DFT (PBEsol) run on RhAsTe in P213, on the lattice of RhAsSe finished: lowest zone-center optical phonon frequency (negative if imaginary) = 106.1 cm^-1, Δn (n_e − n_o) = 0.000
hybrid DFT (HSE06) run on Y3Co2Ga in P4/mmm, no. 123, (001) plane strained biaxially by -0.75% finished: theoretical VBM–CBM gap = 0.00 eV
DFT (PBEsol) run on Bi2O3 in R-3c (remark: without LO-TO splitting) finished: ω_max(Γ) = 509 cm^-1
r2SCAN+D3(BJ) run on LuHOSe in P21/m finished: V/N = 15.6 A^3/atom
DFT (r2SCAN) run on CaYPt4In2 in P-6m2, no. 187 finished: heat of formation = -0.95 eV/atom
rVV10 run on SiBr4 (silicon tetrabromide) in I-42m, no. 121 finished: lowest zone-center optical phonon frequency (negative if imaginary) = 42.24 cm^-1
hybrid DFT (HSE06) run on TiNb2TaC4 in Pmm2, no. 25 finished: heat of formation = -0.81 eV/atom
hybrid DFT (HSE06) run on TiNbPtAl5 in Pmm2, no. 25 finished: heat of formation = -0.60 eV/atom
DFT (r2SCAN) run on HfZr2 in P-6m2, no. 187 finished: heat of formation = 0.03 eV/atom
hybrid DFT (HSE06) run on ordered La3As1.5P0.5 in Cm, no. 8, +1% uniaxial deformation along [100] finished: electronic DOS in a window of about ±0.2 eV centered on the Fermi energy = 0.478 states/eV per atom, strain energy = 0.571 meV atom⁻¹, σ (uniaxial, tension positive) = 0.527 GPa
DFT (r2SCAN) run on Mg6In2O in P4/mmm finished: electrical resistivity at 300 K = 17.0 uOhm cm
DFT (PBEsol) run on Al3BN2As2 in Cm, no. 8 finished: V/N = 13.9 A^3/atom
DFT (PBEsol) run on Cs2ZnCl2F3 in Cmmm, no. 65 finished: heat of formation = -2.00 eV/atom
PBEsol+SOC run on Mg2RuIn in Imm2, no. 44 finished: electronic DOS in a window of about ±0.2 eV centered on the Fermi energy = 0.321 states/eV per atom, mean Fermi velocity ⟨v_F⟩ = 4.282 10⁵ m/s
HISS run on In3BAs4 in Pmm2, no. 25 finished: theoretical VBM–CBM gap = 0.81 eV
hybrid DFT (HSE06) run on Zr2RhGe in P21/m finished: electronic DOS in a window of about ±0.2 eV centered on the Fermi energy = 0.579 states/eV per atom
DFT (PBEsol) run on NbPd2Al3 in P4/mmm, no. 123 (remark: without LO-TO splitting) finished: ω_max(Γ) = 335 cm^-1
hybrid DFT (HSE06) run on La2Ni3Ge in P-6m2, no. 187, (0001) plane strained biaxially by +0.5% finished: electronic DOS in a window of about ±0.2 eV centered on the Fermi energy = 0.431 states/eV per atom, strain energy = 0.736 meV atom⁻¹, avg. in-plane stress (+ = tension) = 0.946 GPa
GW (G0W0 from PBEsol) run on Sr2K3TlO4 in Cm, no. 8 finished: theoretical VBM–CBM gap = 2.47 eV
PBEsol+SOC run on CoPtB2 in Amm2, no. 38, with the lattice vectors of CoNiB2 finished: electronic DOS in a window of about ±0.2 eV centered on the Fermi energy = 0.345 states/eV per atom
OFR2 run on HfTiSe2Te2 in Pm, no. 6, (100) plane strained biaxially by +1.5% finished: electronic DOS in a window of about ±0.2 eV centered on the Fermi energy = 0.304 states/eV per atom
DFT (r2SCAN) run on CsAuC2 in P42/mmc, no. 131 finished: heat of formation = 0.05 eV/atom
DFT (r2SCAN) run on InSb (indium antimonide) in Cmcm, no. 63, (010) plane strained biaxially by +1.2% finished: a-axis length = 6.148 Å, b = 6.118 Å, lattice constant c = 18.64 Å, ρ_calc = 6.723 g cm⁻³, mean nearest-neighbour distance = 2.967 Å, longest Sb–neighbour distance in the first coordination sphere = 4.145 Å; vs experiment: unstrained InSb (zincblende, F-43m): density 5.7751 g/cm³ (300 K)
DFT (r2SCAN) run on Ag2HgGeTe4 in I-4, no. 82, +1.5% (001) biaxial strain, out-of-plane dimension fixed finished: mean nearest-neighbour distance = 2.717 Å, shortest Ge–neighbor distance in the first coordination shell = 2.644 Å, longest Ge–neighbour distance in the first coordination sphere = 2.644 Å
DFT (r2SCAN) run on ordered SrSe0.25S0.75 in Pm-3m, no. 221 finished: ρ_calc = 3.831 g cm⁻³, mean nearest-neighbour distance = 3.054 Å, a-axis length = 6.108 Å, average nearest-neighbor distance around S (CN = 6) = 3.054 Å, average nearest-neighbor distance around Se (CN = 6) = 3.054 Å
PET-OMAD-S+D3(BJ) (machine-learned potential) run on TiSi2C3 in P3m1, no. 156 finished: V/N = 11.0 A^3/atom
DFT (PBEsol) run on SrAl2O4 in C2, +1.5% biaxial strain in the (010) plane (remark: without LO-TO splitting) finished: ω_max(Γ) = 888 cm^-1
WC run on A15 Nb3Rh, (111) plane strained biaxially by +2% finished: V/N = 17.0 A^3/atom; vs experiment: unstrained Nb3Rh (Pm-3n): volume 16.73 Å³/atom (diffraction)
DFT (LDA) run on YCr2SiP in I4mm, no. 107 (remark: not the ground state) finished: net magnetization = 0.41 Bohr magnetons per atom
DFT (PBEsol) run on In5N4Sb in I-4, no. 82 finished: heat of formation = 0.15 eV/atom
HSE12+SOC run on In3AlAs2P2 in P3m1, no. 156 finished: theoretical lowest direct bandgap = 1.423 eV
hybrid DFT (HSE06) run on Rb2GaScO4 in P2/m, no. 10, with the lattice vectors of K2GaScO4 finished: theoretical lowest direct bandgap = 5.036 eV